Within DFT-r2SCAN, VCrFeGa (F-43m) is found to have a calculated band-gap energy of 0.0 eV.
AcCoPuO₆ (C2) was studied in r²SCAN+U, where its calculated band-gap energy equals 1.2 eV.
Within G0W0 from r²SCAN, plus r²SCAN's shift by spin-orbit coupling, IrSb3 (Im-3) (on the r2SCAN structure) is found to have a calculated band-gap energy of 0.5 eV.
Within GW (G0W0 from HSE06), Cu2CrSe4 (I-42m) is found to have a calculated band-gap energy of 0.7 eV.
Within DFT-r2SCAN, Sc₄FeRh₃ (I4/mmm) is found to have a calculated band-gap energy of 0.0 eV.
Within DFT-HSE06, NaBa₃PdO₆ (R-3c) is found to have a calculated band-gap energy of 0.6 eV.
Within HLE17, LaOBr (P4/nmm) (on the r2SCAN structure) is found to have a calculated band-gap energy of 3.4 eV. In experiments on it, the band gap is 5.35 eV (powder, diffuse reflectance).
Within DFT-HSE06, AgCr₃O₉ (C222₁) is found to have a calculated band-gap energy of 0.9 eV.
Within GW (G0W0 from r²SCAN), Nb2Co2AlSb (I-42d) is found to have a calculated band-gap energy of 0.9 eV.
Within DFT-HSE06, RbCoF₃ (Cmcm) is found to have a calculated band-gap energy of 5.0 eV.
Within GW (G0W0 from HSE06), AgIn₂AsS₂ (I-4m2) is found to have a calculated band-gap energy of 1.1 eV.
Within G0W0 from r²SCAN, plus r²SCAN's shift by spin-orbit coupling, KV₂O₄(IO₃)₃ (Ima2) (on the r2SCAN structure) is found to have a calculated band-gap energy of 3.1 eV.
Na₄NiCo₃O₈ (R-3m) was studied in DFT-HSE06, where its calculated band-gap energy equals 0.7 eV.
Within DFT-r2SCAN, Ca6N3Se (P21/m) is found to have a calculated band-gap energy of 0.9 eV.
Within G0W0 from r²SCAN, Sm2Ti2O5S2 (I4/mmm) (on the r2SCAN structure) (remark: 4f levels left out) is found to have a calculated band-gap energy of 2.4 eV. Experiment gives it a band gap of 2.0 eV (approximate value).
Within DFT-r2SCAN, Sc₅Nb₂C₅ (C2/m) is found to have a calculated band-gap energy of 0.0 eV.
Ca4BiSe2 (Cmcm) was studied in DFT-HSE06, where its calculated band-gap energy equals 0.7 eV.
Within DFT-HSE06, MgRhAsO₆ (P-31c) is found to have a calculated band-gap energy of 0.7 eV.
Within G0W0 from HSE06, tetragonal AgInS₂ (on the r2SCAN structure) is found to have a calculated band-gap energy of 2.0 eV. Experiment gives it a band gap of 1.87 eV (tetragonal chalcopyrite).
Ba₂LaZrO₆ (C2/m) was studied in DFT-HSE06, where its calculated band-gap energy equals 0.2 eV.
Ruddlesden–Popper La₂Ag₂Ti₃O₁₀ was studied in GW (G0W0 from r²SCAN), where its calculated band-gap energy equals 3.7 eV.
HoNiSb (F-43m) (on the r2SCAN structure) was studied in G0W0 from HSE06 (remark: 4f levels left out), where its calculated band-gap energy equals 0.7 eV. In experiments on it, the band gap is 0.15 eV (thermal activation gap).
Within G0W0 from PBE, PbCu₂O₂ (C2/c) (on the r2SCAN structure) is found to have a calculated band-gap energy of 1.5 eV. In the lab, it shows a band gap of 1.7 eV (powder, optical measurement).
Within G0W0 from PBE, ThOSe (P4/nmm) (on the r2SCAN structure) is found to have a calculated band-gap energy of 1.9 eV. As measured, ThOSe (P4/nmm) has a band gap of 1.65 eV (single crystal, single-crystal optical absorption).